First-principles data

Within HSE, La2Cu2AlGa5 (space group Amm2) (remark: doubtful: it includes the strain energy of another functional's geometry) is found to have a formation energy of -0.59 eV per atom. W2RuPt (space group P4/mmm, tetragonal) was studied in HSE, where its formation energy equals -0.19 eV per atom. lanthanum diantimonide (space group P4/nmm, tetragonal) was studied in HSE (remark: doubtful: it includes the strain energy of another functional's geometry), where its formation energy equals -0.88 eV per atom. Measurements on LaSb2 (Cmce) find a formation enthalpy of -276 kJ/mol, or -0.954 eV/atom (300 K, direct-reaction isoperibol calorimetry). YIn2Ga2Sb5 (space group Immm) was studied in GGA-PBEsol, where its formation energy equals -0.12 eV per atom. Within WC, CsVI6 (space group F-43m) (remark: doubtful: it includes the strain energy of another functional's geometry) is found to have a formation energy of -0.77 eV per atom. SrCu3Si4O12 (space group Im-3) was studied in GGA-PBEsol, where its formation energy equals -2.08 eV per atom. Within GGA-PBEsol, LuMn2Si2 (space group I4/mmm) is found to have a formation energy of -0.66 eV per atom. Within DFT-LDA, Cr4Zn2CO (space group P-3m1, trigonal) (remark: not the ground state; doubtful: it includes the strain energy of another functional's geometry) is found to have a formation energy of -0.32 eV per atom. Fe4PtPd3 (space group P4/mmm, tetragonal) was studied in MS1 (remark: doubtful: it includes the strain energy of another functional's geometry), where its formation energy equals -0.21 eV per atom. calcium disulfide (space group Pna21, orthorhombic) was studied in OFR2, where its formation energy equals -1.47 eV per atom. KAlTe2 (space group P42/m) was studied in SevenNet-l3i5+D3(BJ) (machine-learned potential), where its formation energy equals -0.70 eV per atom. Within PET-OMat-S (machine-learned potential), NbFeIrNi (space group Pmmm) is found to have a formation energy of -0.31 eV per atom. Mg2PdAl (space group P4/mmm, tetragonal) was studied in OFR2, where its formation energy equals -0.37 eV per atom. Cd6S4SeTe (space group Cm, monoclinic) was studied in DFT-LDA (remark: doubtful: it includes the strain energy of another functional's geometry), where its formation energy equals -0.56 eV per atom. Within MACE-MPA-0 (machine-learned potential), Ba2Mg4CoPt (space group Amm2, orthorhombic) (Amm2 order with 44% unlike pairs) is found to have a formation energy of -0.23 eV per atom. Within rMS-RPBEl, Cu6InGe (space group P4/mmm, tetragonal) (remark: doubtful: it includes the strain energy of another functional's geometry) is found to have a formation energy of -0.01 eV per atom.